PBE+D3(BJ) run on orthorhombic SbSeI (space group Pnma) finished: cell volume per atom = 31 Å^3/atom [experiment: volume 31.15 Å³/atom (diffraction)]